[DFT (LDA)] rhombohedral Sb2Te3 (R-3m): bulk elastic modulus = 44 GPa; vs observed: bulk modulus = 40 GPa (equation of state with B' = 4.0)
[PBE+D3] CdI2-type MgI₂: cell volume per atom = 34 Å³ per atom; vs observed: volume = 34.18 Å³/atom (150 K, diffraction)
[r²SCAN+rVV10] ZnAl₂O₄ spinel: ε(0) = 8; vs observed: static permittivity = 8.5 (spinel, ceramic, at microwave frequency)
[vdW-DF2] Ba₂GdInTe₅ (Cmc2₁): formation energy from the elements = -1.4 eV/atom
[optB86b-vdW] ZrCl₃ (P6₃/mcm): site-resolved spin magnetic moment of Zr = 0.00 μB
[r²SCAN+D3] tetragonal spinel ZnMn₂O₄: calculated direct gap Eg^dir = 1.29 eV; vs observed: band gap = 1.7 eV (spinel, p-type)
[DFT-r2SCAN] K₃Cu₃Th₂S₇ (Cmcm): cell length a = 4.057 Å, b = 14.172 Å, lattice constant c = 24.698 Å
[r²SCAN0] Bi₁₂GeO₂₀ (I23): isotropic modulus of rigidity = 32.9 GPa, E (polycrystalline average) = 84.7 GPa, isotropic transverse contraction ratio = 0.286, c11 = 137 GPa, c12 = 30.6 GPa, c13 = 30.6 GPa; vs observed: shear modulus = 34.95 GPa (cubic, single crystal, 295 K, Hill average of single-crystal constants, adiabatic, resonance), Young's modulus = 82 GPa, Poisson's ratio = 0.216 (cubic, single crystal, 295 K, Hill average of single-crystal constants, adiabatic, resonance), C11 = 128 GPa (point group 23, single crystal), C12 = 30.5 GPa (single crystal, constant electric field)
[r²SCAN+rVV10, corrected for spin-orbit coupling] OsO₄ (C2/c): formation energy from the elements = -1.0 eV/atom; vs observed: formation enthalpy = -94.2 kcal/mol (yellow, 298 K)
[RPBE] α-NiS (remark: in its own antiferromagnetic order): magnetic moment per atom = 0.0 Bohr magnetons per atom
[DD-RSH-CAM with spin-orbit coupling] P-phase NaNbO₃ (Pbcm), on the r2SCAN structure: calculated direct gap Eg^dir = 4.89 eV; vs observed: smallest direct gap = 4.45 eV (295 K, spectroscopic ellipsometry)
[r²SCAN-L] Heusler Co₂TiAl (Fm-3m): cell volume per atom = 13 Å³ per atom
[revPBE+D3] orthoferrite SmFeO₃ (Pnma) (remark: in its own antiferromagnetic order; 4f moments left out): magnetic moment per atom = 0.0 Bohr magnetons per atom; vs observed: saturation moment per atom = 0.0082 μB (orthoferrite, in a saturating field, weak ferromagnetic moment of canted antiferromagnet)
[LAK] alpha-La₂S₃: cell volume per atom = 26 Å³ per atom; vs observed: volume = 25.78 Å³/atom (diffraction)
[revPBE] monoclinic KYbW₂O₈: site-resolved spin magnetic moment of Yb = 0.81 μB
[DFT-PBE] CdMoTeO₆ (P-42₁m): cell length a = 5.346 Å, lattice constant c = 9.468 Å; vs observed: a = 5.284, c = 9.059 Å (powder X-ray diffraction)